formula	symmetry	case	method	result	expt.
monoclinic SnPb5Se6	P2/m, monoclinic	In_Pb (site 3 of 3), substituted fraction x = 1/10	PBE	substitution energy 0.5 eV	-
AuAgIn	F-43m	Pb substituting for In, 1 in 8	PBEsol	density of states within about 0.4 eV of the Fermi level 0.367 states/eV per atom	-
beta-germanium nitride	P6_3/m, hexagonal	(0001) surface plane, 4.7 Å thick	HSE06@PBE	electron affinity 5.7 eV	-
silicon (Si)	-	neutral Si_i, 32-atom cell, chemical potentials of the pure elements	SCC-DFTB (tight binding)	formation energy 6.7 eV	-
monoclinic dysprosium niobate (DyNbO4)	P2/c, monoclinic	-	MACE-MPA-0 (machine-learned potential)	volume 13 Å³/atom	-
Co	Fm-3m	(111) surface, 16.1 Å film	PBEsol	density of states at the Fermi level 0.953 states/eV per atom; spin polarisation near the Fermi level -67.11 %; largest spin moment on one atom 1.706 μB	-
C	Ia-3	Al substituting for C, 1 in 32	LDA	net spin moment of the cell 0.912 μB; largest spin moment on one atom 0.166 μB	-
monoclinic TiZrSi2	P2_1/m, monoclinic	(010) surface plane, 7.4 Å thick	PBEsol	density of states within about 0.2 eV of the Fermi level 0.604 states/eV per atom	-
In5GaN6	P31m	(10-10) surface, 5.2 Å film	r2SCAN	surface energy 1.6 J/m2	-
hexagonal lithium borocarbide (LiBC)	P6_3/mmc, hexagonal	(11-20) surface plane, 4.1 Å thick	PBEsol	electron affinity 3.5 eV	-
W3Ge2Si4	C2/m	(100) surface, 12.0 Å film	PBE	surface energy 2.1 J/m2	-
trigonal Al2NP	P3m1, trigonal	Hg_Al (3-fold site), substituted fraction x = 1/18	PET-MAD-S 1.6+D3(BJ) (machine-learned potential)	substitution energy 2.4 eV	-
HfSn2S5Se	Cm	-	PBE+D3(BJ)	electron effective mass 0.61 m_e	-
zinc-blende CdS	F-43m	-	PET-OMat-S (machine-learned potential)	volume 26 Å³/atom	volume = 24.81 Å³/atom (diffraction)
tetragonal Ru9Nb2Ta	P4/mmm, tetragonal	neutral V_Ru (site 3 of 4), 24-atom cell, chemical potentials of the pure elements	PBE	formation energy 2.4 eV	-
beta-lithium phosphate	Pmn2_1, orthorhombic	S_O (site 2 of 3), substituted fraction x = 1/16	LDA	theoretical widest gap near the Fermi level 4.753 eV; theoretical gap between filled and empty levels 4.753 eV	undoped Li3PO4 (Pnma): optical gap = 8.37 eV (single crystal, 78 K, optical absorption edge at K = 100 cm-1)
monoclinic AlSc2YN4	P2/m, monoclinic	neutral V_Al, 32-atom cell, chemical potentials of the pure elements	r2SCAN	formation energy 6.9 eV	-
tetragonal hafnium titanate (HfTiO4)	I-4m2, tetragonal	(100) surface plane, 7.8 Å thick	WC	surface energy 0.8 J/m2	-
orthorhombic AlW2Mo	Imm2, orthorhombic	-	PW91	density of states within about 0.4 eV of the Fermi level 0.636 states/eV per atom	-
WMoS2Se2	Pm	-	PBE+D3(BJ)	shear modulus (Hill average) 44.53 GPa; Young's modulus (Hill average) 106.9 GPa	-
trigonal Co2Mn	P-3m1, trigonal	-	PET-OMat-S (machine-learned potential)	formation energy 0.1 eV/atom	-
orthorhombic CrTi2Zr2N5	Immm, orthorhombic	(010) surface plane, 4.4 Å thick	PBEsol	density of states within about 0.2 eV of the Fermi level 0.471 states/eV per atom; spin polarisation near the Fermi level 8.84 %; largest spin moment on one atom 2.173 μB	-
Co5ZnO8	F-43m	-	MACE-MPA-0 (machine-learned potential)	bulk modulus 154 GPa	-
ThCr2Si2-type BaCo2As2	I4/mmm	Zn substituting for Co, 10% Zn	PBE	density of states within about 0.4 eV of the Fermi level 0.798 states/eV per atom; spin polarisation near the Fermi level 3.26 %; net spin moment of the cell 4.717 μB; largest spin moment on one atom 0.553 μB	-